GeSi$_{13}$ (space group Cm), pressure: 1 GPa
functional: GFN1-xTB (tight binding)
volume: 22 Å³/atom

ordered Hf$_{0.5}$Ti$_{2.5}$Sn$_2$ (space group P4/m)
functional: mBEEF
volume: 20 Å³/atom

Bi$_2$TaPO$_8$ (space group P2/c)
functional: r2SCAN
volume: 14 Å³/atom

Co$_6$HfZr$_2$Si$_6$ (space group C2/m)
functional: r2SCAN
volume: 13 Å³/atom

TiCo2As2 (space group P-3m1)
functional: MACE-MPA-0 (machine-learned potential)
volume: 15 Å³/atom

Pb$_5$Mg$_2$Se$_2$Te$_5$ (space group R3m), under biaxial strain of +1.5% in the (0001) plane
functional: r2SCAN
volume: 31 Å³/atom

Rb$_2$NaFeBr$_6$ (space group Fm$\bar{3}$m)
functional: HSE06
remark: not the ground state
volume: 32 Å³/atom

SrAgAl$_3$Ga$_3$ (space group P4mm), under biaxial strain of -1.5% in the (100) plane
functional: r2SCAN
volume: 20 Å³/atom

Na$_2$GaI$_3$ (space group C2/m), Immm ordering
functional: r2SCAN
volume: 34 Å³/atom

ZrGa2-type TiAl$_2$
functional: r2SCAN
volume: 16 Å³/atom
measured: volume = 16.09 Å³/atom (diffraction)

Hf$_2$GeSiO$_8$ (space group I$\bar{4}$)
functional: PBEsol
volume: 10 Å³/atom

Y$_4$SiO$_8$ (space group C2/m), pressure: 1.5 GPa
functional: r2SCAN
volume: 14 Å³/atom